Simulation summary

PW91 gives zinc blende SiGe an E_form of 0.04 eV per atom. LDA gives rhombohedral Bi2S3 in R-3, no. 148 a cell volume per atom of 27.8 Å^3/atom. As measured, Bi2S3 (Pnma) has a volume of 24.91 Å³/atom (diffraction). PBEsol gives trigonal Ni3AgIn6 in P3m1, no. 156 (-1.2% equibiaxial strain in (11-20)) (remark: doubtful) an E_strain of 3.213 meV per atom. r²SCAN gives 15R-ZnS a density of 4.137 g/cm3, a ⟨dNN⟩ of 2.333 Å, a lattice constant a of 3.808 Å, a lattice constant c of 46.72 Å and a minimum Zn–neighbor distance d_min of 2.332 Å. Experimentally, it has a = 3.822, c = 46.79 Å (15R, hexagonal axes). Experimentally, ZnS (wurtzite, P63mc) has a density of 4.1 g/cm³ (synthetic). PBE gives orthorhombic Pb2ZrTiO6 in Pmm2, no. 25 a lattice constant a of 4.025 Å, a unit-cell parameter b of 7.971 Å, a lattice constant c of 4.486 Å, a density of 7.493 g/cm3, a ⟨dNN⟩ of 2.040 Å and a shortest Pb nearest-neighbour distance of 2.482 Å. PBEsol gives hexagonal MoVTe4 in P-6m2, no. 187 (+1.5% equibiaxial strain in (0001), other strain components zero) a density of states within about 0.2 eV of the Fermi energy of 0.237 states/eV per atom, a spin polarisation in the vicinity of the Fermi level of -37.20 % and a maximum site-projected spin moment of 1.061 μB. MACE-MPA-0 (machine-learned potential) predicts that Sr2PbO4-type Cd2SnO4 has a modulus of rigidity (Hill average) of 43.94 GPa, an E_Hill of 119.0 GPa, a ν_VRH of 0.354, a longitudinal sound velocity vl (polycrystalline) of 5.150 km/s, an isotropic aggregate VS of 2.450 km/s and a θD^el of 347.1 K. HSE06 predicts that hexagonal WMoS4 in P-6m2, no. 187 (-1% equibiaxial strain in (0001)) has a calculated Eg^dir of 2.280 eV. In experiments on unstrained Mo0.5W0.5S2 (alloy, P63/mmc), the smallest direct gap is 1.86 eV (300 K, A exciton transition energy, exciton binding not added).